DFT results

| Formula | Space group | Case | Functional | Remark | Result | observed |
|---|---|---|---|---|---|---|
| AlBAsSb | R3m | (11-20) surface, 7.8 Å film | PBE | - | VBM depth below vacuum 4.67 eV | - |
| Bi3Se2S | P-3m1 | (11-20) slab, slab thickness = 4.5 Å | PBE | doubtful | D(E) averaged from about 0.2 eV below to about 0.2 eV above E_F 0.172 states/eV per atom | - |
| TiHf2Se6 | C2/m | two-dimensional structure, 2L | PBE+D3(BJ) | - | average nearest-neighbour interatomic distance 2.606 Å; thickness excluding van der Waals radii 9.294 Å; avg. interlayer spacing 6.040 Å | - |
| Pt3NaB | P6/mmm | - | r2SCAN | - | lattice parameter along the a axis 5.559 Å; lattice constant c 5.523 Å | a = 5.547, c = 5.504 Å (diffraction) |
| YGaSc3InN6 | Cm | - | PBEsol | - | average distance d_avg from Y to the 6 nearest atoms 2.318 Å; average distance d_avg from Ga to the 6 nearest atoms 2.242 Å | - |
| ordered Ge0.5Sn0.5O2 | Cmmm | - | PBE | - | average volume per atom 11.1 Å³/atom | - |
| Cd2Zn3S5 | Cm | neutral Zn vacancy (site 2 of 3), 30-atom cell | LDA | doubtful: the moment doesn't fit the electron count, so bands are partly filled on this k-mesh | computed largest energy gap near the Fermi level 1.073 eV; computed energy gap between occupied and unoccupied states 0.000 eV | - |
| Al3Pt2Nb | Pmc21 | (110) slab, slab thickness = 3.7 Å | PBE | - | average nearest-neighbour interatomic distance 2.545 Å; geometric slab thickness excluding atomic radii 2.370 Å; shortest nearest-neighbor distance 2.447 Å | - |